Computed values

AsBaIPb (space group Pmm2, orthorhombic) by hybrid DFT (HSE06) => calculated smallest direct gap 1.265 eV
AsIn6P5 (space group C222, orthorhombic), -0.8% isotropic strain within the (001) plane by DFT-PBE => calculated smallest direct gap 0.281 eV
BST 50/50 (space group P4/mmm, tetragonal), -1.2% uniaxial strain parallel to [100] by hybrid DFT (HSE06) => calculated smallest direct gap 3.274 eV [expt.: BaSrTi2O6 (alloy, Pm-3m): smallest direct gap = 3.96 eV (film, optical transmittance)]
AlB2N2P (space group Cm, monoclinic), -1.5% uniaxial strain parallel to [001] by HSE06@PBE => calculated smallest direct gap 2.810 eV
MgCdAlGa3O8 (space group R3m) by r2SCAN+rVV10 => calculated smallest direct gap 3.140 eV
c-boron nitride, +2% isotropic strain within the (001) plane by DFT (r2SCAN) => calculated smallest direct gap 9.076 eV [expt.: BN (hexagonal (h-BN), P63/mmc): smallest direct gap = 6.4 eV (film, 300 K, photocurrent spectroscopy)]
calcite-type zinc(II) carbonate, +0.8% isotropic strain within the (0001) plane by PBE0@PBE => calculated smallest direct gap 7.719 eV
AlAs3Ga2 (space group P3m1, trigonal) by GW (G0W0@LDA) => calculated smallest direct gap 1.207 eV
Hg2S3SeZn2 (space group Pmm2, orthorhombic), under uniaxial strain of +1.6% in the [100] direction, other dimensions fixed by HSE06@PBE => calculated smallest direct gap 1.108 eV
Al2InN3 (space group P-3m1, trigonal), +2% isotropic strain within the (0001) plane by DFT-PBE => calculated smallest direct gap 2.319 eV
YNbO4 (space group P21/c), +2.4% uniaxial strain along [001] by DFT-PBE => calculated smallest direct gap 2.100 eV [expt.: unstrained YNbO4 (monoclinic fergusonite, C2/c): band gap = 4.55 eV (powder, UV-vis diffuse reflectance)]
O5TaV (space group I4mm, tetragonal) by DFT (r2SCAN) => calculated smallest direct gap 0.449 eV
GeN4Si2 (space group P21/m, monoclinic), under uniaxial strain of +1.6% in the [010] direction, other dimensions fixed by revPBE => calculated smallest direct gap 3.857 eV
alpha-gallium(III) arsenate, +3% biaxial strain parallel to (11-20), zero out-of-plane strain by PBE0@PBE => calculated smallest direct gap 5.606 eV
cadmium monoxide, ultrathin sheet, same cell size and shape as SnO by hybrid DFT (HSE06) => calculated smallest direct gap 1.614 eV
AlF3 (space group Pm-3m), +1.5% uniaxial strain along [001] by PW91 => calculated smallest direct gap 8.332 eV [expt.: unstrained AlF3 (R-3c): band gap = 11.0 eV (approximate value)]
Sc2TiSiO7 (space group Cm), -3.6% biaxial strain in the (001) plane, other dimensions held by DFT-PBEsol => calculated smallest direct gap 4.192 eV
Ga2In6S3Se5 (space group P3m1, trigonal), -3% uniaxial strain parallel to [1-100] by HSE06@PBE => calculated smallest direct gap 1.288 eV
SSeW (space group R3m, rhombohedral) by DFT (LDA) => calculated smallest direct gap 1.773 eV [expt.: SSeW (alloy, P63/mmc): optical gap = 1.77 eV (1 layer, micro-photoluminescence peak)]
wurtzite magnesium telluride, +1.5% isotropic strain within the (10-10) plane by GW (G0W0@PBEsol) => calculated smallest direct gap 3.349 eV [expt.: unstrained MgTe (β, wurtzite, P63mc): band gap = 3.49 eV (direct)]
2H delafossite copper aluminum dioxide by HSEsol => calculated smallest direct gap 3.895 eV
RbNbO3 (space group Amm2), on the lattice of KNbO3 by HSE06@PBE => calculated smallest direct gap 4.424 eV
diarsenic triselenide, ultrathin sheet by HSE06@PBE => calculated smallest direct gap 1.373 eV
ZnSe (space group F-43m), on the lattice of ZnS by GW (G0W0@PBE) => calculated smallest direct gap 3.159 eV [expt.: unstrained ZnSe (wurtzite, P63mc): band gap = 2.83 eV (300 K, direct)]